Within hybrid DFT (HSE06), Mg2ScSbO6 (R3) is found to have a V/N of 10.9 Å^3/atom.

SrS3 (strontium trisulfide) (Aea2) was studied in DFT (r2SCAN), where its V/N equals 25.2 Å^3/atom.

Ti3IrN (Imma) was studied in DFT (r2SCAN), where its V/N equals 13.6 Å^3/atom.

cubic double perovskite strontium magnesium tungstate was studied in DFT (r2SCAN), where its V/N equals 12.4 Å^3/atom.

Within r2SCAN+U, Ba3Mn2RuO9 (C2/m) is found to have a V/N of 13.6 Å^3/atom.

Sr2CuCrO3S (P4/nmm) was studied in DFT (r2SCAN), where its V/N equals 14.6 Å^3/atom.

Within DFT (r2SCAN), ThCrB4 (Pbam) is found to have a V/N of 10.8 Å^3/atom. Measurements on ThCrB4 (Pbam) find a volume of 10.76 Å³/atom (diffraction).

Within r2SCAN+U, CaCoF6 (P-1) is found to have a V/N of 13.1 Å^3/atom.

HfRhGa (P-62m) was studied in DFT (r2SCAN), where its V/N equals 16.5 Å^3/atom.

LiFeP (P4/nmm) (no spin) was studied in DFT (r2SCAN), where its V/N equals 13.1 Å^3/atom.

Within DFT (r2SCAN), FePd5 (Cmmm) is found to have a V/N of 14.6 Å^3/atom.

Within DFT (r2SCAN), BaS4O13 (C2/c) is found to have a V/N of 14.6 Å^3/atom.

SrLaPd (Pnma) was studied in r2SCAN+rVV10, where its V/N equals 30.5 Å^3/atom.

Within r2SCAN+U, Mn2Sn3O8 (P6_3mc) is found to have a V/N of 12.8 Å^3/atom.

Within DFT (r2SCAN), Pt2ZrIn (P6_3/mmc) is found to have a V/N of 18.7 Å^3/atom.

Within hybrid DFT (HSE06), Cu3PS4 (copper thiophosphate) (I-42m) is found to have a V/N of 17.6 Å^3/atom. In experiments on Cu3PS4 (Pmn21), the volume is 17.52 Å³/atom (diffraction).

Within DFT (r2SCAN), CaC2O2N2 (calcium cyanate) (R3c) is found to have a V/N of 11.0 Å^3/atom.

KZnAs (P6_3/mmc) was studied in DFT (r2SCAN), where its V/N equals 26.2 Å^3/atom. In experiments on it, the volume is 26.43 Å³/atom (diffraction).

CaRh (Cmcm) was studied in DFT (r2SCAN), where its V/N equals 20.5 Å^3/atom.

C40 tantalum digermanide was studied in DFT (r2SCAN), where its V/N equals 16.0 Å^3/atom. Measurements on it find a volume of 15.79 Å³/atom (diffraction).

Within r2SCAN+rVV10, Cu2TiTe3 (C2/m) is found to have a V/N of 23.1 Å^3/atom. When it is measured, the volume is 22.98 Å³/atom (diffraction).

KY2CuSe4 (Cmcm) was studied in DFT (r2SCAN), where its V/N equals 25.6 Å^3/atom.

Within r2SCAN+rVV10, LiNb6Cl19 (Pmma) is found to have a V/N of 23.4 Å^3/atom. In experiments on it, the volume is 23.55 Å³/atom (diffraction).

BaMnF5 (P2_12_12_1) was studied in r2SCAN+U, where its V/N equals 14.2 Å^3/atom. In experiments on it, the volume is 14.30 Å³/atom (diffraction).